Simulation summary

BaLaPd$_{2}$As$_{2}$ in P-3m1
functional: LDA
atomic volume: 23.0 Å³ per atom

TiSnPtS$_{6}$ in R3, biaxial ε$_{∥}$ = -1.2%, (0001) plane
functional: rVV10
remark: without LO-TO splitting
maximum zone-center phonon frequency (no LO-TO splitting): 326 cm^-1

Mo, ε_[110] = -1%, uniaxial
functional: spline MEAM (force field)
strain energy E$_{s}$: 1.366 meV/atom
uniaxial stress σ (positive in tension): -2.760 GPa

TiPtSe$_{3}$Te in P3m1
functional: rVV10
atomic volume: 23.8 Å³ per atom

Co$_{2}$FeGa in P4/mmm
functional: HSE06
calculated E$_{g}$: 0.00 eV
observed: Co2FeGa (Fm-3m): band gap 0 eV (metallic, no gap)

ScAsSe in I4/mmm
functional: LDA
calculated E$_{g}$: 0.00 eV

YScIn$_{2}$N$_{4}$ in R3m, ε_[0001] = -3%, uniaxial
functional: vdW-DF-cx
calculated E$_{g}$: 1.21 eV

GeC in R-3m, +3% biaxial strain in the (10-10) plane
functional: HSE06
calculated E$_{g}$: 1.01 eV

Fr$_{4}$Na$_{4}$Te$_{3}$Se in I4mm
functional: PBEsol
effective mass of electrons: 0.18 m_0

YMnCoGe$_{2}$ in F222
functional: TM
net magnetization: 0.70 μB/atom

CS$_{14}$ in R-3m, 4.5 GPa
functional: BEEF-vdW
atomic volume: 22.1 Å³ per atom
observed: CS14 (R-3m) at ambient pressure: volume 25.30 Å³/atom (diffraction)

Hf$_{4}$GaPb in I422
functional: TM
atomic volume: 20.9 Å³ per atom

ZrNb3N4 in I4/mmm
functional: PET-MAD-S 1.6 (machine-learned potential)
remark: without LO-TO splitting
maximum zone-center phonon frequency (no LO-TO splitting): 513 cm^-1

HfRhPtIn in I-4m2
functional: vdW-DF-cx
near-Fermi-level density of states (DOS, window half-width ≈ 0.2 eV): 0.359 states/eV per atom
Fermi-surface average of v$_{F}$: 2.689 10⁵ m/s

BaHN in Pnma
functional: r2SCAN+D3(BJ)
remark: doubtful
harmonic mean of the directional hole effective masses: 0.930 m_0

Mg$_{2}$CdHgTe$_{4}$ in P3m1, biaxial ε$_{∥}$ = +2%, (0001) plane
functional: HSE06
calculated smallest direct gap: 1.241 eV
strain energy E$_{s}$: 5.961 meV/atom
average in-plane stress (tensile positive): 1.355 GPa